Computed values

| Compound | Space group | Case | measured | Theory | Result |
|---|---|---|---|---|---|
| GaAs (gallium(III) arsenide) | - | Te atom occupying an As lattice site (Te_As), sublattice concentration 1/16 | - | PBE | unit-cell edge length a 5.822 Å; mean dopant–neighbour distance over the 4 closest atoms 2.737 Å; ΔV_atom/V_atom 2.835 % |
| Al6C3N2 | R-3m | - | a = 3.248, c = 40.03 Å (X-ray diffraction) | PBE | unit-cell edge length a 3.275 Å; c-axis length 40.51 Å |
| Mg6ZnO7 | C2/m | Sb atom occupying a Mg lattice site (Sb_Mg) (site 3 of 3), sublattice concentration 1/18 | - | r2SCAN | unit-cell edge length a 9.939 Å; cell length b 3.004 Å; c-axis length 9.176 Å; mean dopant–neighbour distance over the 6 closest atoms 2.340 Å; ΔV_atom/V_atom 4.622 % |
| Na2Zn2CSe | P4mm | - | - | PBEsol | unit-cell edge length a 3.840 Å; c-axis length 7.116 Å; mass per unit volume 4.238 g/cm3; nearest-neighbor distance averaged over all atoms 2.448 Å; mean separation ⟨d⟩ between carbon and its 4 closest neighbors 2.072 Å |
| Cd2TeSe | P-4m2 | Ga substituting for Cd, 1 in 16 | - | r2SCAN | unit-cell edge length a 4.494 Å; c-axis length 6.310 Å; mean dopant–neighbour distance over the 4 closest atoms 2.651 Å; ΔV_atom/V_atom -0.257 % |
| K3ClI2 | P-3m1 | Te atom occupying an I lattice site (Te_I), sublattice concentration 1/8 | - | r2SCAN | unit-cell edge length a 4.777 Å; c-axis length 12.07 Å; mean dopant–neighbour distance over the 6 closest atoms 3.536 Å; ΔV_atom/V_atom 0.116 % |
| rutile MgF2 | P42/mnm | - | a = 4.62 Å (tP6), density = 3.15 g/cm³ (sellaite, specific gravity) | r2SCAN | unit-cell edge length a 4.622 Å; c-axis length 3.046 Å; mass per unit volume 3.180 g/cm3; nearest-neighbor distance averaged over all atoms 1.980 Å; mean separation ⟨d⟩ between magnesium and its 6 closest neighbors 1.990 Å |
| MgHgZn2O4 | P3m1 | - | - | PBE | unit-cell edge length a 3.346 Å; c-axis length 11.25 Å; mass per unit volume 6.391 g/cm3; nearest-neighbor distance averaged over all atoms 2.021 Å; smallest interatomic separation 1.963 Å |
| Fe2Co3Ag3 | P4mm | Ni substituting for Fe (4-fold site), 25% Ni | - | PBEsol | unit-cell edge length a 3.794 Å; c-axis length 7.240 Å; mean dopant–neighbour distance over the 4 closest atoms 2.399 Å; ΔV_atom/V_atom -0.513 % |
| CoPt2NiSi2 | R3m | Zn atom occupying a Si lattice site (Zn_Si) (next to 1 Co, 3 Ni and 3 Pt), 25% Zn-doped | - | r2SCAN | unit-cell edge length a 3.875 Å; c-axis length 19.33 Å; mean dopant–neighbour distance over the 7 closest atoms 2.405 Å; ΔV_atom/V_atom 2.158 % |
| B20 nickel monosilicide | - | Al atom occupying a Ni lattice site (Al_Ni), 12.5% Al-doped | - | r2SCAN | unit-cell edge length a 4.565 Å; mean dopant–neighbour distance over the 7 closest atoms 2.601 Å; ΔV_atom/V_atom 6.460 % |
| rock-salt PbTe | Fm-3m | Bi substituting for Te, 1 in 16 | - | PBEsol | unit-cell edge length a 6.437 Å; mean dopant–neighbour distance over the 6 closest atoms 3.199 Å; ΔV_atom/V_atom -0.389 % |
| Ba3SrNb2O9 | P-3m1 | - | - | PBEsol | unit-cell edge length a 5.928 Å; c-axis length 7.647 Å; mass per unit volume 5.918 g/cm3; nearest-neighbor distance averaged over all atoms 2.166 Å; mean separation ⟨d⟩ between niobium and its 6 closest neighbors 2.015 Å |
| orthorhombic germanium(II) sulfide | - | - | a = 10.494, b = 3.642, c = 4.305 Å (orthorhombic layered, single crystal, 300 K, single-crystal XRD, on the paper's own axes), density = 4.24 g/cm³ (orthorhombic, single crystal, calculated from X-ray cell) | rev-vdW-DF2 | unit-cell edge length a 10.55 Å; cell length b 3.669 Å; c-axis length 4.304 Å; mass per unit volume 4.175 g/cm3; nearest-neighbor distance averaged over all atoms 2.455 Å; mean interlayer spacing ⟨d⟩ 5.274 Å |
| Al2SiO5 | Cmcm | - | Al2SiO5 (andalusite, Pnnm): density = 3.18 g/cm³ (printed as specific gravity) | PBEsol | unit-cell edge length a 3.552 Å; cell length b 9.206 Å; c-axis length 9.089 Å; mass per unit volume 3.622 g/cm3; nearest-neighbor distance averaged over all atoms 1.782 Å; mean separation ⟨d⟩ between silicon and its 6 closest neighbors 1.805 Å |
| Fe3Ni5 | P2/m | - | - | LDA | unit-cell edge length a 4.247 Å; cell length b 2.427 Å; c-axis length 8.096 Å; mass per unit volume 9.317 g/cm3; nearest-neighbor distance averaged over all atoms 2.427 Å; lattice angle β of the conventional cell 100.1 deg |
| CsAgO | I4/mmm | - | a = 10.243, c = 6.168 Å; CsAgO (KAgO type, I-4): density = 5.26 g/cm³ (X-ray density) | PBEsol | unit-cell edge length a 10.14 Å; c-axis length 6.145 Å; mass per unit volume 5.397 g/cm3; nearest-neighbor distance averaged over all atoms 2.340 Å; mean separation ⟨d⟩ between cesium and its 4 closest neighbors 3.015 Å |
| Cd2Sn2AsP3 | C2 | Al atom occupying a Cd lattice site (Al_Cd), sublattice concentration 1/8 | - | r2SCAN | unit-cell edge length a 13.08 Å; cell length b 5.972 Å; c-axis length 5.980 Å; mean dopant–neighbour distance over the 4 closest atoms 2.419 Å; ΔV_atom/V_atom -0.673 % |
| Ge2BiSbTe5 | Cm | As atom occupying a Te lattice site (As_Te) (site 4 of 5), sublattice concentration 1/20 | - | PBEsol | unit-cell edge length a 13.44 Å; cell length b 6.013 Å; c-axis length 9.462 Å; mean dopant–neighbour distance over the 5 closest atoms 2.833 Å; ΔV_atom/V_atom -1.323 % |
| InGa2PSb2 | I-4m2 | - | - | PBEsol | unit-cell edge length a 4.252 Å; c-axis length 18.16 Å; mass per unit volume 5.348 g/cm3; nearest-neighbor distance averaged over all atoms 2.566 Å; smallest interatomic separation 2.464 Å |
| V4Zn5 | I4/mmm | In atom occupying a Zn lattice site (In_Zn) (8-fold site), 10% In-doped | - | PBEsol | unit-cell edge length a 8.791 Å; c-axis length 3.194 Å; mean dopant–neighbour distance over the 8 closest atoms 2.726 Å; ΔV_atom/V_atom 3.088 % |
| VWSi4 | Cmmm | - | - | PBEsol | unit-cell edge length a 4.484 Å; cell length b 7.803 Å; c-axis length 4.478 Å; mass per unit volume 7.358 g/cm3; nearest-neighbor distance averaged over all atoms 2.570 Å; smallest interatomic separation 2.550 Å |
| Ti3SnO8 | Immm | N substituting for O (site 1 of 3), 3.12% N | - | r2SCAN | unit-cell edge length a 6.043 Å; cell length b 6.599 Å; c-axis length 6.569 Å; mean dopant–neighbour distance over the 3 closest atoms 2.052 Å; ΔV_atom/V_atom 0.723 % |
| CsK5Cl6 | C2/m | Te substituting for Cl (next to 6 K), 8.33% Te | - | PBE | unit-cell edge length a 15.50 Å; cell length b 4.601 Å; c-axis length 13.14 Å; mean dopant–neighbour distance over the 6 closest atoms 3.461 Å; ΔV_atom/V_atom 3.617 % |